Within GW (G0W0 from r2SCAN), benitoite-type BaTiSi3O9 is found to have a calculated band gap of 6.16 eV. Within DFT-PBEsol, CaRhSi2 (Cmcm) is found to have a calculated band gap of 0.00 eV. Within DD-RSH-CAM with spin-orbit coupling, Cs3Li2GeAs3 (P-62m) is found to have a calculated band gap of 1.91 eV. Within hybrid DFT (HSE06), K2AgAsCl6 (I4/m) is found to have a calculated band gap of 2.52 eV. Within hybrid DFT (HSE06), Ba3(BO3)(PO4) (P63mc) is found to have a calculated band gap of 5.00 eV. Li4Si2B2O9 (P1) was studied in GW (G0W0 from r2SCAN), where its calculated band gap equals 9.74 eV. CaIrGa (Pnma) was studied in DFT-PBE, where its calculated band gap equals 0.00 eV. RbNbMoO6 (Ima2) was studied in DFT (r2SCAN), where its calculated band gap equals 2.65 eV. In experiments on YBi (Fm-3m), the band gap is 0 eV (metallic, no gap). YBi (P63/mmc) was studied in DFT (r2SCAN), where its calculated band gap equals 0.00 eV. TaSiC2 (P3m1) was studied in r2SCAN+rVV10, where its calculated band gap equals 0.00 eV. Within DFT-PBEsol, CaLaN2H (R3m) is found to have a calculated band gap of 1.51 eV. ScHICl (Cmc21) was studied in HSE06+D3, where its calculated band gap equals 3.28 eV. Within r2SCAN+rVV10, TlNbCl6 (C2/c) is found to have a calculated band gap of 2.38 eV. BeIn2Te4 (I-42m) was studied in hybrid DFT (HSE06), where its calculated band gap equals 1.40 eV. K2Ti2Sn2O7 (P-3m1) was studied in hybrid DFT (HSE06), where its calculated band gap equals 3.13 eV. Within DFT (r2SCAN), ordered Ba0.5Ca0.5NbO3 (Imm2) is found to have a calculated band gap of 0.00 eV. Rh3Ge4 (I41/a) was studied in DFT (LDA), where its calculated band gap equals 0.00 eV. Na2BaTi2N4 (I41/acd) was studied in hybrid DFT (HSE06), where its calculated band gap equals 2.80 eV. Within hybrid DFT (HSE06), Ac2Zr3O9 (P-1) is found to have a calculated band gap of 5.34 eV. Ta2O3F4 (P4/m) was studied in hybrid DFT (HSE06), where its calculated band gap equals 5.41 eV. LaPtSb (F-43m) was studied in hybrid DFT (HSE06), where its calculated band gap equals 0.78 eV. ordered K0.2Na0.8Cl (I4/m) was studied in r2SCAN+rVV10, where its calculated band gap equals 5.82 eV. Within hybrid DFT (HSE06), NaHSe (P63mc) is found to have a calculated band gap of 3.49 eV. Within DD-r2SCANH with spin-orbit coupling, yavapaiite-type BaZr(PO4)2 is found to have a calculated band gap of 8.27 eV.